{"formula": "HgCdAgBSe4", "sg": "I-4", "xc": "DFT (PBEsol)", "shear modulus (Hill average) [GPa]": 19.32, "Young's modulus (Hill average) [GPa]": 52.64, "elastic constant C11 [GPa]": 81.21, "elastic constant C12 [GPa]": 54.55, "elastic constant C13 [GPa]": 55.56, "elastic constant C33 [GPa]": 80.68}
{"formula": "ordered In0.5Ga0.5Se", "sg": "C2/m", "xc": "r2SCAN+D4", "mean electron effective mass [m_e]": 0.14}
{"formula": "Al5Ti(010) surface", "sg": "C2/m", "case": "12.8 Å slab", "xc": "v2-sregTM", "density of states within about 0.2 eV of the Fermi level [states/eV per atom]": 0.558}
{"formula": "Zn3BeTe4(100) surface", "sg": "I-42m", "case": "14.9 Å slab", "xc": "hybrid DFT (HSE06)", "theoretical band gap [eV]": 1.76}
{"formula": "ordered Ga0.875Al0.125P0.875As0.125", "sg": "Cm", "case": "neutral phosphorus on the gallium site (P_Ga) (site 3 of 7), 32-atom supercell", "xc": "DFT (LDA)", "theoretical gap between filled and empty levels [eV]": 0.000}
{"formula": "AlIn2PAs2", "sg": "P3m1", "case": "neutral indium on the arsenic site (In_As) (site 2 of 4), 48 atoms per supercell, pure elements as reference", "xc": "DFT (PBEsol)", "remark": "doubtful", "formation energy [eV]": 2.55}
{"formula": "IrK2RbH6", "sg": "Fm-3m", "case": "neutral hydrogen monovacancy (V_H), 30-atom supercell", "xc": "DFT (PBEsol)", "net spin moment of the cell [μB]": 1, "largest spin moment on one atom [μB]": 0.255}
{"formula": "GaIrV", "case": "(10-10)-oriented film, thickness: approx. 12 Å, indexing: ordered cell, substitution: In for outermost Ga", "xc": "DFT (PBEsol)", "work function [eV]": 4.53}
{"formula": "AlIn2Sr2", "sg": "C2/m", "xc": "DFT (PBEsol)", "remark": "without LO-TO splitting", "highest zone-center phonon frequency [cm-1]": 245}
{"formula": "HgCd2Te3", "sg": "Imm2", "xc": "DFT (r2SCAN)", "formation energy [eV/atom]": -0.44}
{"formula": "Pd6La2B(0001) surface", "sg": "P-3m1", "case": "15.9 Å slab", "xc": "DFT (r2SCAN)", "surface energy [J/m2]": 0.91}
{"formula": "Cu2RhSc3(10-10) surface", "sg": "P-3m1", "case": "7.8 Å slab", "xc": "DFT (PBEsol)", "surface energy [J/m2]": 1.71}
{"formula": "Sc2FeRh5B2", "sg": "P4/mbm", "case": "Zr substituting for Sc, 1 in 8", "xc": "DFT (r2SCAN)", "substitution energy [eV]": 0.44}
{"formula": "InZnSr3", "sg": "Cmcm", "xc": "DFT (PBEsol)", "density of states within about 0.2 eV of the Fermi level [states/eV per atom]": 0.627}
{"formula": "Ni3Fe2Mn(010) surface", "sg": "Amm2", "case": "5.2 Å slab", "xc": "DFT (LDA)", "remark": "doubtful: it includes the strain energy of another functional's geometry", "surface energy [J/m2]": 3.19}
{"formula": "beta-FeSi2", "xc": "DFT (r2SCAN)", "lattice constant a [Å]": 9.814, "lattice constant b [Å]": 7.704, "lattice constant c [Å]": 7.755, "experiment": "a = 9.879, b = 7.799, c = 7.839 Å (on the paper's own axes)"}
{"formula": "W3TaSSe7", "sg": "P3m1", "case": "neutral tantalum on the tungsten site (Ta_W) (site 1 of 3), 36 atoms per supercell, pure elements as reference", "xc": "PET-OMat-S (machine-learned potential)", "remark": "doubtful: it includes the strain energy of another functional's geometry", "formation energy [eV]": -0.74}
{"formula": "ordered Sn0.1875Ge0.1875Si0.625", "sg": "Cm", "case": "gallium atom occupying a germanium lattice site (Ga_Ge) (site 1 of 3), substitution level 1/6", "xc": "DFT (LDA)", "remark": "doubtful: it includes the strain energy of another functional's geometry", "substitution energy [eV]": 0.15}
{"formula": "AlBNP", "sg": "R3m", "case": "neutral oxygen at an interstitial site (O_i), 64-atom supercell", "xc": "DD-PBE0", "theoretical widest gap near the Fermi level [eV]": 1.575, "theoretical gap between filled and empty levels [eV]": 1.575}
{"formula": "FeYC", "sg": "P4_2/mmc", "xc": "PBEsol+DMFT", "largest lasting moment of a d shell in the paramagnet [μB]": 1.335, "largest instantaneous moment of a d shell [μB]": 2.070}
{"formula": "SnTi2PbO6", "sg": "Amm2", "case": "neutral hydrogen at an interstitial site (H_i), 30-atom supercell", "xc": "DD-r2SCANH", "remark": "doubtful", "net spin moment of the cell [μB]": 1}
{"formula": "face-centered cubic Pt(311) surface", "case": "3.5 Å slab", "xc": "DFT (LDA)", "work function [eV]": 5.77, "experiment": "Pt (Fm-3m): work function 5.36 eV (average value)"}
{"formula": "Zn2CaSb2", "sg": "Amm2", "case": "tin atom occupying an antimony lattice site (Sn_Sb) (8-fold site), substitution level 1/12", "xc": "DFT (PBEsol)", "substitution energy [eV]": 0.52}
{"formula": "Sn3HfS5Se3", "sg": "Pm", "case": "2D sheet, 1-layer-thick film", "xc": "r2SCAN+D3(BJ)", "mean electron effective mass [m_e]": 0.32}